Simulation summary

formula & symmetry & case & method & remark & result & experiment \\
\hline
Ag3InGa2Se6 & I-4 & (103) surface plane & r²SCAN & - & E_surf 0.35 J m⁻² & - \\
ZrW2O8 & P-3m1 & - & G0W0 with spin-orbit coupling & - & calculated E_gap 5.64 eV & ZrW2O8 (P213): band gap = 4.0 eV (powder) \\
La2SnTe & I41/amd & (100) surface plane & r²SCAN & - & E_surf 0.54 J m⁻² & - \\
TaSn2 & Fddd & (011) surface plane & RPBE & - & RPBE adsorption energy of C 2.85 eV & - \\
Ca2Ti3O8 & C2/m & - & r²SCAN & - & modulus of rigidity (G) 58 GPa; tensile modulus 153 GPa & - \\
ordered Hf2.5Zr1.5N & Ibam & (021) surface plane & r²SCAN & on (021), O next to Hf and Zr, H to Hf & E_ads(dissociated H2O, adjacent fragments, r2SCAN) -3.36 eV & - \\
ordered CdTe0.5S0.5 & P-4m2 & - & r2SCAN+rVV10 & - & net magnetic moment μ 0.00 μB/atom & - \\
Mn3TeO6 & R-3 & - & r2SCANh & - & calculated direct band gap 2.27 eV; calculated band-gap energy (incl. SOC) 2.28 eV; ρ_calc 5.38 g/cc; E_compound − E_competing phases 43 meV atom⁻¹ & optical gap = 2.6 eV (from a plot for an indirect gap, at room temperature, by diffuse reflectance, on a powder), density = 5.31 g/cm³ (Mg3TeO6 type, X-ray density) \\
Sc3ZrN4 & Pm-3m & neutral N vacancy & r2SCAN with the RPA's correction & - & RPA-corrected nitrogen vacancy formation energy 4.21 eV & - \\
rock-salt NbC & - & (100) surface plane & r2SCAN+rVV10 & - & E_surf 1.87 J m⁻² & NbC (Fm-3m): mean surface energy = 2.35 J/m² \\
Ti4AlGe7 & I-4m2 & (116) surface plane & GGA-PBEsol & - & E_surf 1.41 J m⁻² & - \\
TaWS4 & Pm & - & r2SCAN+rVV10 & - & depth of the highest occupied state below the vacuum level in an isolated layer 6.02 eV; vacuum level difference across the freestanding monolayer 0.00 eV; calculated ΔEg (free-standing 1L − bulk) 0.00 eV; net magnetic moment per unit area of a freestanding monolayer 0 μB per nm²; energy cost of exfoliation per unit area (ΔE_exf) 24.4 meV/Å² & - \\